Simulation summary

PET-OMat-S (machine-learned potential) gives HfMoN2 (space group #187) an enthalpy of formation of -0.9 eV/atom.
SevenNet-0 (machine-learned potential) predicts that GaAl2As3 (space group #156) (ε_biax = +1.5% in the (0001) plane, all other strains zero) has an E_strain of 4.947 meV atom⁻¹ and an average in-plane stress (tensile positive) of 2.152 GPa.
PBE gives Mg2Zn4SSe5 (space group #156) (ε_biax = +1.6% in the (0001) plane, all other strains zero) an E_strain of 4.595 meV atom⁻¹ and an average in-plane stress (tensile positive) of 1.846 GPa.
r2SCAN predicts that RuPtNi2Ge4 (space group #6) (remark: doubtful: it includes the strain energy of another functional's geometry) has an enthalpy of formation of -0.3 eV/atom.
When MgSiO3 (R-3) is measured, the shear modulus is 132 GPa (ilmenite structure, 298 K, isotropic average), the C11 is 457 GPa (single crystal, Brillouin spectroscopy at room conditions), the C12 is 168 GPa (ilmenite, single crystal) and the C13 is 70 GPa (ilmenite structure, 298 K). When MgSiO3 (phase not stated) is measured, the Young's modulus is 90 GPa (ceramic). PBEsol gives ilmenite-type magnesium metasilicate a Hill-averaged shear modulus GH of 124.1 GPa, a Hill-averaged Young's modulus of 308.3 GPa, an elastic stiffness c11 of 434.3 GPa, an elastic stiffness c12 of 145.9 GPa and an elastic stiffness c13 of 77.58 GPa.
GFN1-xTB (tight binding) gives Si4C (space group #8) ((0001) plane strained biaxially by -0.5%) a DOS near EF (about ±0.2 eV) of 0.068 states/eV per atom, an E_strain of 0.600 meV atom⁻¹ and an average in-plane stress (tensile positive) of -1.023 GPa.
In the lab, WC (P-6m2) shows a shear modulus of 262 GPa (298 K), a Young's modulus of 703 GPa (298 K), a C11 of 720 GPa (single crystal, ultrasonic pulse-echo), a C12 of 254 GPa (single crystal), a C13 of 267 GPa (single crystal) and a C33 of 972 GPa (single crystal, ultrasonic pulse-echo). MACE-MPA-0 (machine-learned potential) gives hexagonal tungsten carbide (space group #187) a Hill-averaged shear modulus GH of 255.9 GPa, a Hill-averaged Young's modulus of 655.1 GPa, an elastic stiffness c11 of 833.7 GPa, an elastic stiffness c12 of 306.1 GPa, an elastic stiffness c13 of 313.0 GPa and an elastic stiffness c33 of 942.7 GPa.
PBEsol predicts that HfFeGe (space group #189) ((10-10) plane strained biaxially by -2%) has a mean atomic volume of 14 Å³ per atom.
SevenNet-0+D3(BJ) (machine-learned potential) gives BiSb3Te6 (space group #160) ((0001) plane strained biaxially by +0.5%) a mean atomic volume of 32 Å³ per atom.
PET-OMat-S (machine-learned potential) predicts that MoFeGa2Ge2 (space group #115) has an incompressibility of 112 GPa.
PBEsol predicts that a two-dimensional (2D) nanosheet of TiReS4 has an average nearest-neighbor distance of 2.371 angstrom, a thickness between the outermost atoms of 3.076 angstrom, a unit-cell edge length a of 3.157 angstrom, a lattice parameter b of 5.555 angstrom and an avg. NN distance at the Ti site (6 neighbors) of 2.401 angstrom.
revPBE+D3(BJ) predicts that ordered In0.5Al0.5P0.5Sb0.5 (space group #25) ((001) plane strained biaxially by +1%) has a lowest zone-center optical phonon frequency (negative if imaginary) of 59.44 cm⁻¹.
PBE gives yttrium niobate (space group #65) (at p = 3 GPa) a hole conductivity effective mass (directional harmonic mean) of 2.302 m_0.
PBE predicts that ScInGa2O6 (space group #146) ((0001) plane strained biaxially by -0.75%) (remark: doubtful) has a hole conductivity effective mass (directional harmonic mean) of 1.937 m_0.
PBEsol gives NdZn2Si2 (space group #139) (at p = 2 GPa) a unit-cell edge length a of 4.037 angstrom, a unit-cell edge length c of 10.38 angstrom, a calculated density of 6.505 g/cm^3, an average nearest-neighbor distance of 2.539 angstrom, a minimum first-shell coordination distance d_min of Zn of 2.472 angstrom and a longest Zn–neighbour distance in the first coordination sphere of 2.472 angstrom.
PBE+D3 predicts that MgZnO2 (space group P3m1) (-0.75% uniaxial strain along [0001]) has a conduction-band effective mass of 0.27 m_0.
r2SCAN predicts that LuYAl2O6 (space group #44) (keeping the LaYAl2O6 lattice) has a lowest zone-center optical phonon frequency (negative if imaginary) of 54.09 cm⁻¹, a mean electronic dielectric constant ε∞ of 3.915 and an isotropically averaged refractive index n(λ → ∞) of 1.979.
r2SCAN predicts that ZrHfO4 (space group P-4m2) (remark: doubtful: it includes the strain energy of another functional's geometry) has an enthalpy of formation of -3.8 eV/atom.
LDA predicts that WRe3O12 (space group #25) has an enthalpy of formation of -1.9 eV/atom.
PBE gives Ag2CuSn (space group #6) (uniaxial strain ε = -1.6% along [010]) a unit-cell edge length a of 6.016 angstrom, a lattice parameter b of 4.607 angstrom, a unit-cell edge length c of 10.31 angstrom, a calculated density of 9.252 g/cm^3, an average nearest-neighbor distance of 2.828 angstrom and a minimum first-shell coordination distance d_min of Ag of 2.789 angstrom.
SCAN predicts that Ta4VN5 (space group #187) has a mean atomic volume of 10 Å³ per atom.
PBEsol predicts that NbTiMoN3 (space group #38) ((001) plane strained biaxially by +1.6%) has a mean atomic volume of 10 Å³ per atom.
PBEsol gives In2GeHfO7 (space group #8) (ε_biax = +3% in the (001) plane, all other strains zero) an average in-plane stress (tensile positive) of 8.334 GPa.
r2SCAN predicts that BiAlO3 (space group #74) has a mean atomic volume of 11 Å³ per atom.
PET-OMat-S (machine-learned potential) predicts that YFe3 (space group #166) ((0001) plane strained biaxially by -2%) has a mean atomic volume of 15 Å³ per atom.
HSE06@PBE predicts that H2ZrTeO6 (space group #148) (at p = 8 GPa) has a calculated band gap of 4.8 eV.
r2SCAN+rVV10 predicts that Cd5MnS5Se (space group #156) (at p = 0.5 GPa) has a hole conductivity effective mass (directional harmonic mean) of 0.474 m_0 and a highest spin magnetic moment among all atomic sites of 4.312 μB.
PET-MAD-S 1.6 (machine-learned potential) gives ordered ZnS0.75Te0.25 (space group #8) (remark: without LO-TO splitting) a highest phonon wavenumber at q = 0 (without LO–TO splitting) of 307 cm⁻¹.
In experiments on GaP (F-43m), the band gap is 2.25 eV (p-type). HSE06@PBE predicts that zinc-blende GaP (space group F-43m) has a calculated band gap of 2.3 eV.
r2SCAN gives Pb2STe (space group Pmm2) (+1.5% biaxial strain in the (100) plane) a longest S–neighbour distance in the first coordination sphere of 3.620 angstrom and an out-of-plane strain normal to (100) of -1.014 %.
PBE0@PBE predicts that In2GaP3 (space group Cm) has a calculated band gap of 2.3 eV.
PBEsol predicts that RbMnSb (space group #129) (ε_biax = +3% in the (001) plane, all other strains zero) (remark: doubtful) has a hole conductivity effective mass (directional harmonic mean) of 0.854 m_0 and an E_strain of 8.893 meV atom⁻¹.